tetragonal SrTiO3 (space group I4/mcm) was studied in r2SCAN, where its bulk/shear modulus ratio equals 1.65, its longitudinal sound velocity vL equals 8.12 km s⁻¹, its shear sound velocity equals 4.70 km s⁻¹, its average sound velocity equals 5.22 km s⁻¹, its Debye temperature equals 680 K and its minimum lattice thermal conductivity equals 1.9 W m⁻¹ K⁻¹. In the lab, it shows a Debye temperature of 495 K (single crystal, calorimetric, relaxation calorimetry). In the lab, SrTiO3 (perovskite structure, Pm-3m) shows a longitudinal speed of sound of 8.03 km/s (polycrystal). In the lab, SrTiO3 (perovskite, Pm-3m) shows a transverse speed of sound of 4.77 km/s (isotropic aggregate). Within r2SCAN, ScMgRh5P2 (space group P4/mmm) (remark: metallic, and in good metals electrons carry most of the heat) is found to have a bulk/shear modulus ratio of 2.15, a longitudinal sound velocity vL of 6.00 km s⁻¹, a shear sound velocity of 3.22 km s⁻¹, an average sound velocity of 3.59 km s⁻¹, a Debye temperature of 437 K and a minimum lattice thermal conductivity of 1.2 W m⁻¹ K⁻¹. ordered Ga0.75Al0.25N (space group P-43m) was studied in r2SCAN, where its bulk/shear modulus ratio equals 1.72, its longitudinal sound velocity vL equals 8.08 km s⁻¹, its shear sound velocity equals 4.63 km s⁻¹, its average sound velocity equals 5.14 km s⁻¹, its Debye temperature equals 685 K and its minimum lattice thermal conductivity equals 1.9 W m⁻¹ K⁻¹. Within r2SCAN, Ti3NbS6 (space group R-3) (remark: metallic, and in good metals electrons carry most of the heat) is found to have a bulk/shear modulus ratio of 1.48, a longitudinal sound velocity vL of 6.23 km s⁻¹, a shear sound velocity of 3.71 km s⁻¹, an average sound velocity of 4.11 km s⁻¹, a Debye temperature of 466 K and a minimum lattice thermal conductivity of 1.1 W m⁻¹ K⁻¹. ZrP2O6F2 (space group P-3m1) was studied in r2SCAN+rVV10, where its bulk/shear modulus ratio equals 1.18, its longitudinal sound velocity vL equals 4.96 km s⁻¹, its shear sound velocity equals 3.13 km s⁻¹, its average sound velocity equals 3.44 km s⁻¹, its Debye temperature equals 432 K and its minimum lattice thermal conductivity equals 1.1 W m⁻¹ K⁻¹. SrScRh4 (space group F-43m) was studied in r2SCAN (remark: metallic, and in good metals electrons carry most of the heat), where its bulk/shear modulus ratio equals 3.20, its longitudinal sound velocity vL equals 4.97 km s⁻¹, its shear sound velocity equals 2.33 km s⁻¹, its average sound velocity equals 2.63 km s⁻¹, its Debye temperature equals 301 K and its minimum lattice thermal conductivity equals 0.79 W m⁻¹ K⁻¹. Within r2SCAN, Y2Ni2Ir5 (space group R-3m) (remark: metallic, and in good metals electrons carry most of the heat) is found to have a bulk/shear modulus ratio of 2.63, a longitudinal sound velocity vL of 4.85 km s⁻¹, a shear sound velocity of 2.44 km s⁻¹, an average sound velocity of 2.73 km s⁻¹, a Debye temperature of 320 K and a minimum lattice thermal conductivity of 0.84 W m⁻¹ K⁻¹. Within r2SCAN, Mg2Pd3Zn3 (space group Pmmm) (remark: metallic, and in good metals electrons carry most of the heat) is found to have a bulk/shear modulus ratio of 3.39, a longitudinal sound velocity vL of 4.44 km s⁻¹, a shear sound velocity of 2.04 km s⁻¹, an average sound velocity of 2.30 km s⁻¹, a Debye temperature of 278 K and a minimum lattice thermal conductivity of 0.78 W m⁻¹ K⁻¹.